Simulation summary

formula & symmetry & system & experiment & functional & result \\
\hline
trigonal In2AlNSb2 & #156 & - & - & HSE06 & density of states within about 0.2 eV of the Fermi energy 0.126 states/eV per atom \\
orthorhombic Ba2SrS3 & #71 & - & - & PBEsol & lowest optical-branch frequency at the BZ center (negative for an imaginary mode) 78.33 cm⁻¹ \\
Ga2AlN3 & Imm2 & +2% biaxial strain in the (001) plane & - & PET-OMAD-S (machine-learned potential) & atomic volume 11 Å^3/atom \\
rhombohedral cesium nitrate & #155 & - & CsNO3 (P31): formation enthalpy -506.1 kJ/mol (298.15 K, National Bureau of Standards evaluation of thermochemical measurements) & PBEsol & ΔEf -1.1 eV per atom \\